Computed values

HfZrTi2Se8, sheet by HSE12 -> ionization potential 6.0 eV
ScGa4AlN6 (No. 156), neutral antisite scandium on the gallium sublattice (site 1 of 4), 36-atom supercell, elemental reference states by PET-OMat-S (machine-learned potential) -> defect formation enthalpy ΔH_f -2.0 eV
Ru3Al5 (No. 123) by DFT (PBEsol) -> a-axis lattice constant 3.088 Å, c-axis length 11.36 Å, crystal density 6.715 g cm⁻³, mean nearest-neighbour distance 2.552 Å, average bond length from Ru to its 8 closest atoms 2.578 Å
LiO (No. 187), neutral oxygen vacancy defect, calculated in a cell of 48 atoms by DD-RSH-CAM -> computed largest spacing between adjacent energy levels near the Fermi level 7.361 eV, computed energy gap between occupied and unoccupied states 7.361 eV [lab value: undoped LiO (P63/mmc): optical gap 3.0 eV (powder, 295 K, UV/Vis diffuse reflectance)]
GeC (No. 156), substitutional boron on the carbon site (site 4 of 5), substituted fraction x = 1/15 by TPSS (remark: doubtful: it includes the strain energy of another functional's geometry) -> substitution energy E_sub 0.8 eV
Cs3RbNa2As2 (11-20) surface (No. 156), t_film = 8.1 Å by hybrid DFT (HSE06) -> conduction band minimum below the vacuum level 2.0 eV
Sn5Ge6Si5 (No. 156), neutral tin vacancy defect (next to 3 Ge and 1 Si), 64-atom supercell, elemental reference states by r2SCAN+D3(BJ) -> defect formation enthalpy ΔH_f 2.4 eV
chalcopyrite CuAlS2 (No. 122), substitutional bismuth on the sulfur site, substituted fraction x = 1/16 by DFT (r2SCAN) -> net spin magnetic moment per cell 1 Bohr magnetons, maximum spin magnetic moment on a single atom 0.211 Bohr magnetons